DFT results

CaMgS2 in Cmcm was studied in PET-MAD-S 1.6 (machine-learned potential) (remark: without LO-TO splitting), where its top zone-centre optical mode equals 383 1/cm. Within GGA-PBEsol, InGa3AsSb3 in Cm, monoclinic (remark: without LO-TO splitting) is found to have a top zone-centre optical mode of 177 1/cm. Ca2Rh3Pt2B4 in Fmmm was studied in GGA-PBEsol (remark: without LO-TO splitting), where its top zone-centre optical mode equals 708 1/cm. Within GFN1-xTB (tight binding), In4P2AsSb in I-4, tetragonal (remark: without LO-TO splitting) is found to have a top zone-centre optical mode of 333 1/cm. Within r²SCAN, MgZn2Ga2O6 in R3m, rhombohedral (remark: without LO-TO splitting) is found to have a top zone-centre optical mode of 675 1/cm. WRh4 in I4/m, tetragonal (at the lattice parameters of CrRh4) was studied in r²SCAN (remark: without LO-TO splitting), where its top zone-centre optical mode equals 240 1/cm. Within r²SCAN, V4NbGe4 in I4/m, tetragonal (remark: without LO-TO splitting) is found to have a top zone-centre optical mode of 288 1/cm. Within MACE-MPA-0 (machine-learned potential), C11b Cr2Al in I4/mmm, tetragonal (remark: without LO-TO splitting) is found to have a top zone-centre optical mode of 343 1/cm. KIn2Cu3P2 in R-3m was studied in r²SCAN (remark: without LO-TO splitting), where its top zone-centre optical mode equals 350 1/cm. Within PET-MAD-S 1.6 (machine-learned potential), Au2Mg3 in R-3m, rhombohedral (remark: without LO-TO splitting) is found to have a top zone-centre optical mode of 266 1/cm. Within r²SCAN, KCu3S2 in P-3m1, trigonal (remark: without LO-TO splitting) is found to have a top zone-centre optical mode of 436 1/cm. Within GGA-PBEsol, 2H-SiC in P63mc (+0.5% uniaxial strain along [11-20]) (remark: without LO-TO splitting) is found to have a top zone-centre optical mode of 827 1/cm. Experimentally, unstrained SiC (3-layer polytype, F-43m) has a highest zone-centre phonon of 795 cm⁻¹ (Raman). Within HSE, Y3NiGa3Si2 in P-62m, hexagonal (remark: without LO-TO splitting) is found to have a top zone-centre optical mode of 327 1/cm. hexagonal titanium diboride (biaxially strained by +1.2% in the (10-10) plane) was studied in HSE (remark: without LO-TO splitting), where its top zone-centre optical mode equals 922 1/cm. Within PET-MAD-S 1.6 (machine-learned potential), Ag3VTe4 in P-43m (remark: without LO-TO splitting) is found to have a top zone-centre optical mode of 267 1/cm. MoSiGe in P3212 (+1.5% biaxial strain in the (0001) plane) was studied in HSE (remark: without LO-TO splitting), where its top zone-centre optical mode equals 371 1/cm. Within r2SCAN+D3(BJ), Hf2ZrTiS4Se4 in C2/m (remark: without LO-TO splitting) is found to have a top zone-centre optical mode of 319 1/cm. RbFeO6Cl in P312 was studied in AM05 (remark: without LO-TO splitting), where its top zone-centre optical mode equals 768 1/cm. Within PET-OMAD-S (machine-learned potential), Sn4CGe3 in P3m1 (remark: without LO-TO splitting) is found to have a top zone-centre optical mode of 502 1/cm. monoclinic nickel diphosphide in C2/c, monoclinic (biaxially strained by +3% in the (010) plane) was studied in GGA-PBEsol (remark: without LO-TO splitting), where its top zone-centre optical mode equals 436 1/cm. copper(I) tetracyanoborate in P-43m, cubic (-1.5% strain applied along the [001] axis) was studied in HSEsol (remark: without LO-TO splitting), where its top zone-centre optical mode equals 2380 1/cm. Hf3ZrO8 in P-4m2, tetragonal (biaxially strained by -0.75% in the (100) plane) was studied in r²SCAN (remark: without LO-TO splitting), where its top zone-centre optical mode equals 676 1/cm. TiWSSe3 in P3m1 was studied in GFN1-xTB (tight binding) (remark: doubtful: it relaxed to a cell whose proportions differ from the given one's by over 8%; without LO-TO splitting), where its top zone-centre optical mode equals 358 1/cm. Within GGA-PBEsol, CdSnAsSb in I212121 (remark: without LO-TO splitting) is found to have a top zone-centre optical mode of 204 1/cm.